Computed values

CrRu3 in Pm-3m, cubic, uniaxial ε_[001] = +2.4%, ε⊥ = 0; r2SCAN; average DOS within approximately ±0.2 eV of the Fermi level: 1.050 states/eV per atom; ⟨vF⟩: 4.449 10⁵ m/s; elastic strain energy: 10.20 meV per atom; uniaxial tensile stress (negative in compression): 10.20 GPa
HgInPSe in R3m, rhombohedral; r2SCAN; formation energy per atom: -0.32 eV per atom
C6H18BGaO in P21/c, monoclinic, external pressure of 1 GPa; PET-OMAD-S+D3(BJ) (machine-learned potential); volume: 7.4 A^3/atom [experiment: C6H18BGaO (P21/c) at ambient pressure: volume = 9.26 Å³/atom (190 K, diffraction)]
Sc5PdGa4 in P4/mmm; WC; average DOS within approximately ±0.2 eV of the Fermi level: 0.435 states/eV per atom
Mg2Hf2Sc in I4/mmm, tetragonal; v2-sregTM; calculated Eg: 0.00 eV
Sc3S2 in R-3m, rhombohedral, -4.5% isotropic strain within the (10-10) plane; r2SCAN (remark: doubtful: the average over energy may be far from the value at the Fermi level itself, and can even change the other way); average DOS within approximately ±0.2 eV of the Fermi level: 0.832 states/eV per atom
Bi2Sb4SeTe8 in P3m1, trigonal; r2SCAN+D3(BJ); volume: 32.7 A^3/atom
NiCo2HfO6 in R3, +2.4% biaxial strain in the (0001) plane, other dimensions held; PBEsol; mean nearest-neighbour (NN) spacing: 1.961 Å; shortest Co nearest-neighbour distance: 1.938 Å; distance from cobalt to the furthest atom in its first coordination sphere: 2.013 Å
As3N5 in C2/c, monoclinic, external pressure of 20 GPa; PET-OMAD-S+D3(BJ) (machine-learned potential); volume: 11.0 A^3/atom
UPtGa5 in P4/mmm; PBEsol (remark: doubtful); magnetization M: 0.10 μB/atom
VSn3S7Te in P3m1, trigonal; LDA; average DOS within approximately ±0.4 eV of the Fermi level: 0.403 states/eV per atom; spin polarization near EF: 52.09 %; largest single-site spin moment (m_max): 1.171 μ_B
C16H12O2Se9 in P-1, triclinic; rVV10; bulk modulus B0: 13 GPa
Ba3Ce4O9 in R3, rhombohedral; PBEsol; magnetization M: 0.25 μB/atom
Cu2SiSe3 in P21/c, monoclinic, -1.5% isotropic strain within the (001) plane; PBEsol (remark: doubtful); direction-averaged hole mass mh (harmonic mean): 0.961 m₀
indium suboxide in Imma, orthorhombic; r2SCAN; average DOS within approximately ±0.2 eV of the Fermi level: 0.265 states/eV per atom
SrMg2InGe in I4mm, at 1.5 GPa; r2SCAN; average DOS within approximately ±0.2 eV of the Fermi level: 0.234 states/eV per atom
PdTl2F6 in P-3m1, trigonal; PET-MAD-S 1.6 (machine-learned potential); bulk modulus B0: 29 GPa
BaLuTe2Cl in P4/mmm, tetragonal; PBEsol; electron effective mass m*: 0.22 m₀
BaSrO2 in P-6m2, hexagonal, uniaxial strain ∥ [11-20]: -1%; PBEsol (remark: without LO-TO splitting); maximum zone-center phonon frequency (no LO-TO splitting): 451 cm-1
Y3MnAl3Ga2 in P-62m, hexagonal, fixed Y3MnAl3Si2 cell; MS2; average DOS within approximately ±0.2 eV of the Fermi level: 0.397 states/eV per atom; spin polarization near EF: -41.79 %; largest single-site spin moment (m_max): 2.862 μ_B
Mn2Fe3AlS8 in R-3m, rhombohedral; r2SCAN+rVV10; magnetization M: 0.35 μB/atom
ScMn2Al5 in I4/mmm, tetragonal, +1.6% isotropic strain within the (001) plane; r2SCAN; magnetization M: 0.00 μB/atom
Sc4AgNi2Cd in R-3m; HSE06; volume: 18.4 A^3/atom
Ni2AuCuIn8 in P422, tetragonal, +2.25% shear, axes [001] and [110]; r2SCAN+SOC; average DOS within approximately ±0.4 eV of the Fermi level: 0.404 states/eV per atom
L12 PtNi3 in Pm-3m, cubic; WC; magnetization M: 0.58 μB/atom [experiment: saturation moment per atom = 0.38 μB (Cu3Au type (L1_2), ordered, annealed, ordered; extrapolated to 0 K)]
manganese diboride in P6/mmm, hexagonal, uniaxial strain ∥ [0001]: -1.2%; LDA; average DOS within approximately ±0.4 eV of the Fermi level: 0.332 states/eV per atom; largest single-site spin moment (m_max): 1.891 μ_B; MAE per atom (> 0 for easy axis): -0.034 meV per atom; magnetocrystalline anisotropy energy density (positive for an easy axis): -0.768 MJ/m³; orbital part of the moment on the most strongly magnetic element: 0.007 μ_B; elastic strain energy: 0.910 meV per atom [experiment: unstrained MnB2 (P6/mmm): ordered moment = 2.6 μB (for Mn, by neutron diffraction)]
Mg2SnSiAs4 in I-4, tetragonal, +1% isotropic strain within the (100) plane; mTASK; strong-absorption onset (α = 10 μm⁻¹): 2.776 eV; optical reflectance for 589 nm light: 24.46 %; RI at 589 nm: 2.957; k at 589 nm: 0.000; RI at 193 nm: 2.068; k at 193 nm: 2.101
CuIr7 in Fm-3m, -3% biaxial strain in the (001) plane, other dimensions held; r2SCAN; elastic strain energy: 66.57 meV per atom; avg. in-plane stress (+ = tension): -27.69 GPa
TiRh2Al in P4/mmm, tetragonal; r2SCAN; ρ_calc: 8.250 g/cc; mean nearest-neighbour (NN) spacing: 2.637 Å; cell parameter a: 3.100 Å; c: 5.877 Å; Rh-site bond length averaged over the 8 nearest neighbours: 2.639 Å
Co2HfGe2 in I4/mmm, tetragonal; LDA; average DOS within approximately ±0.2 eV of the Fermi level: 0.642 states/eV per atom
FrK2AgAu2As2 in C2/m, monoclinic; PET-MAD-S 1.6+D3(BJ) (machine-learned potential) (remark: without LO-TO splitting); maximum zone-center phonon frequency (no LO-TO splitting): 224 cm-1
BaSrCo4P8 in P4/mmm, tetragonal, +1% isotropic strain within the (001) plane; optB86b-vdW (remark: doubtful); elastic strain energy: 2.063 meV per atom